Crystal; Space group; System; Functional; Remark; Result; expt.
GaAl3As3Sb; P3m1; (11-20) surface, 4.1 Å film; HISS; doubtful: it includes the strain energy of another functional's geometry; surface energy per unit area 0.6 J/m²; -
K4AuCuAs2; C2/m; -; AM05+U; -; atomic volume 29 Å3/atom; -
LaRh2P2; Cmme; Y substituting for La, 1 in 6; DFT-PBEsol; -; energy of substitution 0.2 eV; -
Ti4SnN2O; P-6m2; -; SevenNet-l3i5 (machine-learned potential); -; "second-order elastic constant C44 58.85 GPa; polycrystalline Poisson's ratio ν (Hill average) 0.324; vL (polycrystal) 6.864 km s⁻¹; speed of sound (shear waves, polycrystal) 3.504 km s⁻¹; elastic Debye temperature θD 504.3 K"; -
orthorhombic Mg6ZnAl; Cmmm; -; DFT-PBEsol; -; computed band gap Eg 0.0 eV; -
In3AlAs4; P3m1; (11-20) surface, 4.2 Å film; DFT-HSE06; -; "nearest-neighbor distance averaged over all atoms 2.518 Å; z_max − z_min of the slab's atomic positions 2.742 Å; shortest interatomic distance 2.404 Å"; -
rock-salt PbSe; Fm-3m; -; DFT-r2SCAN; -; atomic volume 29 Å3/atom; volume 28.45 Å³/atom (120 K, diffraction)
tetragonal LaPd2Al2; P4/nmm; -; rev-vdW-DF2; -; N(E) within ~0.4 eV of EF 0.716 states/eV per atom; -
Be2H3BO5; P1; neutral Be vacancy (site 1 of 2), 33-atom cell; r2SCAN+D3(BJ); -; "mean outward displacement of first-shell atoms from the defect site 0.105 Å; maximum displacement of a host atom from its unrelaxed position 0.477 Å"; -
tetragonal BeZn4S5; I-4m2; (100) slab, 3.7 Å film; DFT-r2SCAN; -; conduction band minimum below the vacuum level 2.8 eV; -
orthorhombic Pd3Au2Al; Cmmm; -; PET-OMAD-S (machine-learned potential); -; atomic volume 15 Å3/atom; -
Pb4SnSe2Te3; Imm2; (010) surface, 12.6 Å film; DFT-HSE06; -; "nearest-neighbor distance averaged over all atoms 2.939 Å; z_max − z_min of the slab's atomic positions 10.25 Å; shortest interatomic distance 2.693 Å"; -